Simulation summary

| Formula | Space group | System | Method | Remark | Result | observed |
|---|---|---|---|---|---|---|
| Cd₂Hg₂SeTe₃ | #156 | I_{Se}, 1/4 substitution | DFT-LDA | doubtful: the moment doesn't fit the electron count, so bands are partly filled on this k-mesh | net spin magnetisation per cell 0.556 μ_B; maximum spin magnetic moment on a single atom 0.043 μ_B | - |
| (111) CaF2-type CoSi₂ surface | - | thickness t = 9.2 Å | WC | doubtful: it includes the strain energy of another functional's geometry | surface formation energy 1.72 J m⁻² | - |
| SrIn2P2 | P63/mmc | (11-20) surface, 8.3 Å film | rev-vdW-DF2 | - | calculated band-gap energy 0.35 eV | - |
| beta-H₂NiO₂ | - | with +0.75% equibiaxial strain applied parallel to (0001) | rev-vdW-DF2 | - | maximum spin magnetic moment on a single atom 1.588 μ_B | unstrained H2NiO2 (beta, brucite type, P-3m1): ordered moment 2 μB (powder, for Ni, neutron diffraction) |
| ZnCdCr4S8 | F-43m | - | PET-OMat-S (machine-learned potential) | - | ΔH_mix relative to ZnCr₂S₄ (Fd3̄m) and CdCr₂S₄ (Fd3̄m) 6.865 meV atom⁻¹ | - |
| Ta₂VC₃ | #139 | - | DFT (PBEsol) | - | K0 327 GPa | - |
| Pt₄GeSi | #12 | - | DFT (r2SCAN) | - | calculated band-gap energy 0.00 eV | - |
| (112̄0) Ge₃Si surface | #156 | 9.9 Å slab, dangling bonds saturated with H | hybrid DFT (HSE06) | - | calculated band-gap energy 1.80 eV | - |
| Ta₆C₅Si | #12 | - | PET-OMAD-S (machine-learned potential) | - | atomic volume 11.9 Å³ per atom | - |
| (100) Mg₃Zn₂O₅ surface | #12 | thickness t = 8.7 Å | rigid-ion Morse (force field) | - | surface formation energy 2.77 J m⁻² | - |
| (112̄0) WC-type NbN surface | #187 | thickness t = 10.2 Å | DFT-LDA | - | surface formation energy 3.40 J m⁻² | - |
| Ga₆SeS₅ | - | nanosheet | PBE+D3(BJ) | - | calculated band-gap energy 2.21 eV | - |
| zincblende GaSb | - | Sn_{Ga}, 1/16 substitution | PBE+D3(BJ) | doubtful: it includes the strain energy of another functional's geometry | substitutional energy 0.90 eV | - |
| WMo₃SSe₇ | #8 | nanosheet, 1-layer slab | r2SCAN+D3(BJ) | - | calculated band-gap energy 1.59 eV | - |
| (010) PdNiGeSi surface | #11 | thickness t = 5.2 Å | AM05 | doubtful: it includes the strain energy of another functional's geometry | surface formation energy 1.52 J m⁻² | - |
| PbS | - | sheet | optB88-vdW | - | orientationally averaged effective hole mass (harmonic average) 0.197 m0 | - |
| In2Al3As5 | Imm2 | (100) surface, 4.1 Å film | DFT (PBEsol) | - | nearest-neighbor distance averaged over all atoms 2.446 angstrom; separation of the film's two opposite outermost atomic planes 3.110 angstrom; minimum interatomic distance 2.402 angstrom | - |
| (001) CdSnO₃ surface | #12 | thickness t = 21.1 Å | DFT (PBEsol) | - | electron affinity (EA) 6.13 eV | - |
| TiNb₃Li₄ | #166 | Cu_{Li} (site 1 of 2), doped at 1 in 16, biaxially strained by -1% in the (111) plane | DFT (PBE) | - | density of states within about 0.4 eV of the Fermi energy 0.665 states/eV per atom | - |
| (0001) 4H-Ge surface | - | 20.0 Å slab, dangling bonds saturated with H | DFT (PBE) | - | slab thickness between the outermost non-H nuclei 17.38 angstrom; shortest distance between non-H atoms 2.480 angstrom | - |
| Tl2ZnI2Cl2 | P21 | - | AM05 | - | transverse sound velocity vt of the polycrystalline aggregate 0.957 km/s; Debye temperature (elastic) 99.21 K | - |
| FeNiSi4 | R-3m | (11-20) surface, 7.6 Å film | DFT (PBEsol) | doubtful: it includes the strain energy of another functional's geometry | surface formation energy 1.82 J m⁻² | - |
| Cs₂ReCl₆ | #225 | W_{Re}, 1/4 substitution | DFT (r2SCAN) | - | substitutional energy -0.41 eV | - |
| (112̄0) YScInN₃ surface | #156 | thickness t = 6.7 Å | DFT (PBE) | - | electron affinity (EA) 2.92 eV | - |
| Hf₂ZrS₅Se | #156 | - | r2SCAN+D3(BJ) | - | calculated widest gap in the density of states around EF 0.820 eV; calculated energy gap between occupied and unoccupied states 0.820 eV | - |
| (111) diamond cubic Si surface | - | 9.5 Å slab, dangling bonds saturated with H | DFT (PBEsol) | - | IP 4.77 eV | - |
| (010) KCdCl₃ surface | #62 | thickness t = 8.1 Å | hybrid DFT (HSE06) | - | calculated minimum direct band gap 5.070 eV | - |
| Hf₂PS₂Cl | #6 | nanosheet, 1-layer slab | HSE06@PBE | doubtful | IP 5.78 eV | - |
| WMoC₂ | #25 | - | DFT (PBE) | - | density of states within about 0.4 eV of the Fermi energy 0.194 states/eV per atom | - |
| Hf₂PtCu | - | thin (110)-oriented layer, around 9 angstroms thick, outermost copper swapped out for zinc | DFT (r2SCAN) | - | density of states within about 0.2 eV of the Fermi energy 0.885 states/eV per atom | - |
| GaAlAs₂ | #1 | Se_{As} (site 4 of 4), 1/16 substitution | PET-MAD-S 1.6 (machine-learned potential) | - | substitutional energy -0.31 eV | - |
| (112̄0) AuFeSe₂ surface | #160 | thickness t = 8.2 Å | DFT (PBE) | doubtful: the cells may differ in a second way, such as a distortion that only some of them made, so their differences needn't come from the stated change | workfunction 5.15 eV | - |